Simulation summary

DD-RSH-CAM run on SrGeV2O8 in #147, neutral germanium on the vanadium site, supercell size: 36 atoms finished: calculated largest spacing between adjacent energy levels near the Fermi level = 4.924 eV, calculated gap between the highest occupied and lowest unoccupied levels = 0.000 eV, total spin moment per cell = 1 μB, largest on-site spin moment = 0.834 μB
PBE0 run on HfZrS3Te in #10, neutral sulfur on the tellurium site, supercell size: 24 atoms finished: calculated largest spacing between adjacent energy levels near the Fermi level = 0.656 eV, calculated gap between the highest occupied and lowest unoccupied levels = 0.656 eV
r2SCAN+D4 run on Hg3STe2 in #5 finished: calculated largest spacing between adjacent energy levels near the Fermi level = 0.902 eV, calculated gap between the highest occupied and lowest unoccupied levels = 0.902 eV
HSEsol run on wolframite nickel tungstate, antimony-on-nickel substitution, substituted fraction x = 1/4 (remark: not the ground state) finished: calculated largest spacing between adjacent energy levels near the Fermi level = 1.343 eV, calculated gap between the highest occupied and lowest unoccupied levels = 0.104 eV, total spin moment per cell = 5 μB, largest on-site spin moment = 1.745 μB [expt.: undoped NiWO4 (monoclinic wolframite, P2/c): band gap = 3.0 eV (powder, 300 K, optical absorption)]
HSEsol run on KHSeO3 (potassium hydrogen selenite) in #2, chlorine-on-oxygen substitution (next to 1 H and 1 Se), substituted fraction x = 1/12 finished: calculated largest spacing between adjacent energy levels near the Fermi level = 2.363 eV, calculated gap between the highest occupied and lowest unoccupied levels = 2.363 eV, total spin moment per cell = 1 μB, largest on-site spin moment = 0.258 μB
HSE06 run on Zn4P6N12S in #217, tin-on-phosphorus substitution, substituted fraction x = 1/12 finished: calculated largest spacing between adjacent energy levels near the Fermi level = 5.044 eV, calculated gap between the highest occupied and lowest unoccupied levels = 0.000 eV, total spin moment per cell = 1 μB, largest on-site spin moment = 0.090 μB
vdW-DF-cx run on Li4OsH6 in #167, iridium-on-osmium substitution, substituted fraction x = 1/4 finished: calculated largest spacing between adjacent energy levels near the Fermi level = 2.326 eV, calculated gap between the highest occupied and lowest unoccupied levels = 0.000 eV
r2SCAN+D3(BJ) run on ZnTe (zinc telluride) in #164, neutral hydrogen in an interstitial position, supercell size: 36 atoms finished: calculated largest spacing between adjacent energy levels near the Fermi level = 1.269 eV, calculated gap between the highest occupied and lowest unoccupied levels = 0.000 eV [expt.: undoped ZnTe (F-43m): band gap = 2.26 eV (bulk)]
HSE06 run on lithium niobate-type magnesium titanate, iridium-on-titanium substitution, Ir doping level: 12.5% finished: calculated largest spacing between adjacent energy levels near the Fermi level = 1.575 eV, calculated gap between the highest occupied and lowest unoccupied levels = 1.575 eV, total spin moment per cell = 1 μB, largest on-site spin moment = 0.588 μB [expt.: undoped MgTiO3 (R-3): band gap = 3.7 eV (298 K)]
HSE06 run on Sc2Se3 (scandium(III) selenide) in #15, yttrium-on-scandium substitution (site 1 of 2), substituted fraction x = 1/12 finished: calculated largest spacing between adjacent energy levels near the Fermi level = 1.482 eV, calculated gap between the highest occupied and lowest unoccupied levels = 1.482 eV [expt.: undoped Sc2Se3 (Fddd): band gap = 2.13 eV]
PBE0 run on RbNa4I5 in #12 finished: calculated largest spacing between adjacent energy levels near the Fermi level = 5.299 eV, calculated gap between the highest occupied and lowest unoccupied levels = 5.299 eV
HSE06 run on MgCd4S3Se2 in #8, manganese-on-cadmium substitution (next to 4 Se), substituted fraction x = 1/12 finished: calculated largest spacing between adjacent energy levels near the Fermi level = 1.613 eV, calculated gap between the highest occupied and lowest unoccupied levels = 1.613 eV, total spin moment per cell = 5 μB, largest on-site spin moment = 4.499 μB